Relaxed structures from a DFT study of interstitial H in NbO2 (I41/a)

They can include metastable forms and reference structures, such as a clean host or a free molecule. Learned potentials proposed many of the starting structures, and made any amorphous part.

A periodic cell (1 H, 32 Nb and 64 O atoms, charge -1), relaxed in DD-RSH-CAM with forces of up to 0.13 eV/Å left:
97
Lattice="-6.8629 -6.8629 -2.9952 -6.8629 6.8629 -2.9952 0 0 -11.981" pbc="T T T"
O -11.977 0.149 -16.421
O -6.966 -5.141 -15.008
O -10.097 1.646 -14.958
O -7.063 1.634 -14.977
Nb -8.723 -2.092 -14.908
O -10.603 -1.831 -14.946
Nb -8.566 -5.127 -13.667
Nb -8.564 1.855 -13.698
Nb -5.151 4.971 -13.653
Nb -5.142 -1.617 -13.649
O -8.594 -0.45 -13.509
O -12.025 0.29 -13.484
O -5.184 0.281 -13.488
O -5.107 3.073 -13.533
O -8.629 3.736 -13.542
O -5.092 -3.662 -13.447
Nb -12.013 -1.613 -13.288
O -8.543 -3.05 -13.24
Nb -1.874 -1.711 -12.153
O -7.156 1.957 -12.158
Nb -5.278 -5.18 -12.15
O -9.923 1.609 -12.058
O -7.182 -5.145 -11.966
O -6.504 -1.795 -11.965
O -10.513 -1.719 -11.96
O -3.785 -1.741 -11.977
O -3.304 1.697 -12.031
O -6.533 5.121 -12.007
Nb -8.404 -1.422 -11.873
Nb -8.437 5.156 -11.865
Nb -11.859 1.674 -11.81
Nb -5.245 1.706 -11.83
H -7.598 0.163 -11.552
O -5.118 -3.81 -10.475
O -8.562 -3.071 -10.455
O -1.715 -0.288 -10.534
O -11.99 0.152 -10.455
O -5.174 0.151 -10.537
Nb -8.489 1.505 -10.47
O -5.168 3.221 -10.504
O -8.583 3.582 -10.514
Nb -8.569 -5.006 -10.332
Nb -5.161 -1.89 -10.321
O -8.972 -0.434 -10.231
Nb -5.009 1.675 -9.183
O -7.035 -5.159 -9.025
O -6.704 -1.739 -9.016
O -3.626 -1.745 -9.03
O -7.042 1.605 -8.963
O -10.049 1.705 -9.021
O -3.11 1.717 -8.976
O -10.695 -1.88 -8.926
O -6.683 5.119 -8.942
Nb -8.791 -1.812 -8.739
Nb -5.15 -1.606 -7.68
Nb -8.588 1.832 -7.734
Nb -5.165 4.954 -7.646
O -5.118 -3.654 -7.473
O -8.584 -0.236 -7.486
O -1.703 -0.198 -7.536
O -11.987 0.284 -7.516
O -5.12 0.285 -7.484
O -5.173 3.049 -7.504
O -8.559 3.721 -7.516
O -8.56 -3.299 -7.366
Nb -12.027 -1.613 -7.306
Nb -5.272 -5.183 -6.164
Nb -1.854 -1.747 -6.215
Nb -8.414 -1.726 -6.15
O -7.161 -5.18 -5.988
O -10.494 -1.734 -5.977
O -6.506 -1.746 -5.996
O -3.746 -1.742 -5.993
O -9.919 1.67 -6.049
O -7.215 1.662 -6.026
O -3.236 1.716 -6.028
O -6.539 5.124 -6.001
Nb -11.87 1.671 -5.814
Nb -5.293 1.673 -5.833
Nb -8.445 5.115 -5.81
Nb -1.705 1.539 -4.667
O -8.587 -3.077 -4.611
O -5.1 -3.801 -4.523
O -1.717 -0.345 -4.5
O -5.159 0.139 -4.55
O -5.207 3.187 -4.514
O -8.58 3.591 -4.479
O -8.589 -0.416 -4.427
Nb -8.587 1.498 -4.377
Nb -8.563 -5.045 -4.255
Nb -5.14 -1.9 -4.329
Nb -4.993 1.665 -3.183
O -6.666 -1.827 -3.003
O -3.614 -1.747 -3.043
O -3.112 1.664 -2.992
O -6.681 5.097 -2.953
O -1.7 -0.207 -1.494

A periodic cell (32 Nb and 64 O atoms), relaxed in HSE06 with forces of up to 0.12 eV/Å left:
96
Lattice="-6.8629 -6.8629 -2.9952 -6.8629 6.8629 -2.9952 0 0 -11.981" pbc="T T T"
O -12.015 0.395 -16.494
O -10.64 -1.666 -14.995
O -10.094 1.725 -14.953
O -7.044 -5.056 -14.949
O -7.039 1.725 -14.92
Nb -8.701 -1.698 -14.784
Nb -5.13 -1.722 -13.67
Nb -8.577 1.875 -13.643
Nb -5.137 4.998 -13.627
O -12.01 0.325 -13.497
O -5.14 0.266 -13.499
O -5.15 3.114 -13.502
O -8.565 3.786 -13.456
O -8.618 -3.239 -13.416
O -8.588 -0.176 -13.424
Nb -11.999 -1.688 -13.29
O -5.15 -3.719 -13.24
Nb -1.846 -1.699 -12.154
Nb -8.42 -1.703 -12.135
Nb -5.322 -5.278 -12.038
O -7.218 -5.147 -11.971
O -6.524 -1.731 -11.955
O -3.743 -1.731 -11.953
O -9.955 1.721 -11.979
O -7.195 1.707 -11.987
O -3.251 1.731 -12.038
O -6.503 5.214 -11.999
O -10.485 -1.711 -11.939
Nb -5.293 1.644 -11.863
Nb -11.858 1.7 -11.811
Nb -8.429 5.163 -11.816
Nb -1.739 1.594 -10.673
O -5.154 3.229 -10.594
O -5.152 -3.811 -10.48
O -8.599 -3.084 -10.478
O -8.573 -0.319 -10.477
O -1.734 -0.305 -10.463
O -12.003 0.157 -10.495
O -5.153 0.157 -10.514
O -8.551 3.62 -10.534
Nb -8.592 -4.987 -10.303
Nb -5.143 -1.888 -10.31
Nb -8.579 1.585 -10.303
Nb -5.011 1.7 -9.177
O -7.053 -5.143 -9.027
O -10.632 -1.707 -8.975
O -6.683 -1.731 -9.022
O -3.622 -1.724 -9.006
O -10.106 1.712 -8.961
O -3.124 1.722 -8.975
O -6.668 5.128 -8.961
O -7.043 1.739 -8.95
Nb -8.722 -1.699 -8.789
Nb -5.154 -1.576 -7.65
Nb -8.577 1.874 -7.656
Nb -5.15 4.966 -7.643
O -5.159 -3.638 -7.478
O -1.715 -0.179 -7.519
O -5.154 0.322 -7.511
O -5.133 3.063 -7.471
O -8.565 3.78 -7.483
O -8.578 -3.236 -7.445
O -8.593 -0.166 -7.436
O -12.003 0.391 -7.437
Nb -12.016 -1.525 -7.309
Nb -5.301 -5.182 -6.211
Nb -1.868 -1.708 -6.168
Nb -8.426 -1.701 -6.142
O -7.206 -5.155 -5.985
O -6.525 -1.716 -5.974
O -3.761 -1.732 -5.992
O -7.202 1.71 -6.003
O -3.251 1.7 -6.012
O -9.982 1.809 -5.953
O -6.49 5.163 -5.992
O -10.493 -1.673 -5.945
Nb -5.3 1.713 -5.799
Nb -8.437 5.165 -5.811
O -5.142 -3.804 -4.661
Nb -1.715 1.579 -4.662
O -8.602 -3.076 -4.506
O -8.576 -0.312 -4.493
O -1.685 -0.326 -4.515
O -5.148 0.169 -4.489
O -5.15 3.248 -4.48
O -8.521 3.631 -4.512
Nb -8.57 -4.985 -4.33
Nb -5.141 -1.862 -4.267
Nb -8.565 1.589 -4.296
Nb -4.995 1.689 -3.165
Nb -4.999 -4.84 -2.977
O -6.725 -1.749 -3.02
O -3.545 -1.701 -3.035
O -3.082 1.715 -2.989
O -6.669 5.194 -2.927
O -1.672 -0.163 -1.512

A periodic cell (1 H, 32 Nb and 64 O atoms, charge -1), relaxed in r2SCAN with forces of up to 0.16 eV/Å left:
97
Lattice="-6.8629 -6.8629 -2.9952 -6.8629 6.8629 -2.9952 0 0 -11.981" pbc="T T T"
O -11.972 0.125 -16.423
O -10.113 1.635 -14.971
O -7.043 1.623 -14.975
Nb -8.717 -2.084 -14.896
O -10.628 -1.802 -14.942
O -6.699 5.075 -14.898
Nb -8.571 1.835 -13.701
Nb -8.563 -5.112 -13.632
Nb -5.137 -1.625 -13.641
Nb -5.137 4.956 -13.633
O -8.575 -0.395 -13.541
O -12.034 0.307 -13.502
O -5.204 0.303 -13.466
O -5.078 3.033 -13.514
O -8.672 3.756 -13.522
O -5.077 -3.647 -13.443
Nb -12.026 -1.618 -13.304
O -8.538 -3.065 -13.191
Nb -5.285 -5.189 -12.152
O -7.183 2.029 -12.171
Nb -1.868 -1.706 -12.144
O -9.91 1.571 -12.08
O -6.493 -1.822 -11.983
O -10.483 -1.727 -11.987
O -3.8 -1.738 -11.962
O -3.304 1.683 -12.014
O -6.506 5.119 -12.02
O -7.211 -5.144 -11.947
Nb -8.409 -1.397 -11.869
Nb -8.44 5.159 -11.874
Nb -11.861 1.666 -11.821
Nb -5.268 1.691 -11.836
H -7.51 0.159 -11.482
O -5.095 -3.844 -10.497
O -8.571 -3.032 -10.486
O -1.707 -0.278 -10.521
O -5.159 0.118 -10.543
Nb -8.469 1.513 -10.5
O -5.173 3.232 -10.52
O -8.591 3.568 -10.515
O -11.97 0.122 -10.45
Nb -8.578 -4.986 -10.332
Nb -5.164 -1.906 -10.334
O -9.042 -0.401 -10.23
Nb -5.012 1.662 -9.175
O -10.067 1.733 -9.051
O -7.013 -5.154 -9.044
O -6.739 -1.725 -9.044
O -3.616 -1.735 -9.039
O -7.034 1.576 -8.955
O -3.09 1.718 -8.962
O -10.71 -1.927 -8.938
O -6.699 5.117 -8.916
Nb -8.784 -1.808 -8.75
Nb -5.157 -1.615 -7.675
Nb -8.598 1.853 -7.742
Nb -5.147 4.941 -7.641
O -5.121 -3.637 -7.459
O -8.603 -0.206 -7.493
O -1.709 -0.169 -7.55
O -11.966 0.297 -7.534
O -5.108 0.301 -7.472
O -5.182 3.01 -7.495
O -8.557 3.762 -7.492
O -8.553 -3.304 -7.337
Nb -12.034 -1.626 -7.305
Nb -5.273 -5.194 -6.16
Nb -1.853 -1.728 -6.207
Nb -8.411 -1.7 -6.143
O -9.905 1.664 -6.076
O -7.245 1.652 -6.063
O -7.194 -5.182 -5.959
O -10.472 -1.735 -5.97
O -6.484 -1.746 -5.978
O -3.772 -1.739 -5.984
O -3.26 1.723 -6.021
O -6.502 5.137 -6.015
Nb -11.867 1.663 -5.83
Nb -5.302 1.665 -5.836
Nb -8.433 5.12 -5.813
O -8.593 -3.072 -4.629
O -5.163 0.114 -4.559
Nb -1.7 1.552 -4.649
O -5.086 -3.837 -4.537
O -1.717 -0.363 -4.486
O -5.234 3.2 -4.518
O -8.572 3.561 -4.48
O -8.595 -0.44 -4.415
Nb -8.585 1.503 -4.407
Nb -8.572 -5.033 -4.273
Nb -5.135 -1.911 -4.332
Nb -4.997 1.652 -3.169
O -3.591 -1.737 -3.053
O -6.965 -5.141 -3.041
O -6.685 -1.817 -2.999
O -3.084 1.655 -2.97
O -1.69 -0.183 -1.507

A periodic cell (32 Nb and 64 O atoms), relaxed in DD-RSH-CAM with forces of up to 0.12 eV/Å left:
96
Lattice="-6.8629 -6.8629 -2.9952 -6.8629 6.8629 -2.9952 0 0 -11.981" pbc="T T T"
O -12.018 0.408 -16.481
O -7.051 -5.055 -14.951
O -10.638 -1.672 -14.993
O -10.086 1.724 -14.951
O -7.043 1.724 -14.916
Nb -8.699 -1.699 -14.786
Nb -5.131 -1.717 -13.667
Nb -8.576 1.87 -13.64
Nb -5.139 4.993 -13.622
O -12.012 0.325 -13.5
O -5.139 0.266 -13.496
O -5.15 3.118 -13.503
O -8.567 3.779 -13.456
O -8.617 -3.235 -13.413
O -8.589 -0.183 -13.421
Nb -12.001 -1.691 -13.291
O -5.148 -3.722 -13.246
Nb -1.843 -1.699 -12.152
Nb -8.425 -1.705 -12.132
Nb -5.321 -5.27 -12.029
O -7.213 -5.146 -11.969
O -6.532 -1.731 -11.956
O -3.737 -1.73 -11.953
O -9.962 1.72 -11.977
O -7.188 1.706 -11.986
O -3.247 1.732 -12.041
O -6.51 5.208 -11.999
O -10.493 -1.71 -11.937
Nb -5.29 1.647 -11.859
Nb -11.861 1.702 -11.808
Nb -8.435 5.162 -11.819
Nb -1.739 1.597 -10.673
O -5.156 3.228 -10.592
O -5.151 -3.802 -10.477
O -8.599 -3.091 -10.477
O -8.574 -0.314 -10.475
O -1.733 -0.299 -10.463
O -12.003 0.165 -10.487
O -5.154 0.166 -10.514
O -8.552 3.625 -10.535
Nb -8.591 -4.991 -10.303
Nb -5.145 -1.881 -10.312
Nb -8.58 1.586 -10.304
Nb -5.012 1.702 -9.17
O -7.057 -5.142 -9.028
O -10.628 -1.708 -8.971
O -6.679 -1.731 -9.023
O -3.628 -1.725 -9.009
O -10.099 1.712 -8.958
O -3.129 1.723 -8.976
O -6.664 5.131 -8.956
O -7.048 1.738 -8.95
Nb -8.72 -1.701 -8.789
Nb -8.574 1.87 -7.655
Nb -5.154 -1.577 -7.648
Nb -5.151 4.972 -7.641
O -5.159 -3.643 -7.473
O -1.715 -0.185 -7.522
O -5.153 0.316 -7.514
O -5.135 3.071 -7.469
O -8.565 3.773 -7.484
O -8.579 -3.231 -7.442
O -8.592 -0.172 -7.433
O -12.004 0.384 -7.432
Nb -12.017 -1.528 -7.31
Nb -5.298 -5.178 -6.204
Nb -1.866 -1.709 -6.167
Nb -8.43 -1.702 -6.14
O -7.201 -5.156 -5.986
O -6.531 -1.716 -5.976
O -3.755 -1.732 -5.993
O -7.195 1.71 -6.001
O -3.246 1.702 -6.014
O -9.986 1.809 -5.954
O -6.494 5.163 -5.991
O -10.501 -1.674 -5.938
Nb -5.296 1.715 -5.799
Nb -8.442 5.163 -5.811
Nb -1.715 1.58 -4.66
O -5.142 -3.806 -4.649
O -8.6 -3.082 -4.506
O -8.576 -0.308 -4.491
O -1.69 -0.32 -4.514
O -5.147 0.174 -4.487
O -5.15 3.242 -4.478
O -8.522 3.635 -4.513
Nb -8.57 -4.989 -4.332
Nb -5.143 -1.855 -4.267
Nb -8.563 1.591 -4.296
Nb -4.998 1.689 -3.165
Nb -4.998 -4.846 -2.972
O -6.721 -1.75 -3.019
O -3.55 -1.706 -3.035
O -3.087 1.715 -2.99
O -6.664 5.191 -2.922
O -1.673 -0.169 -1.515
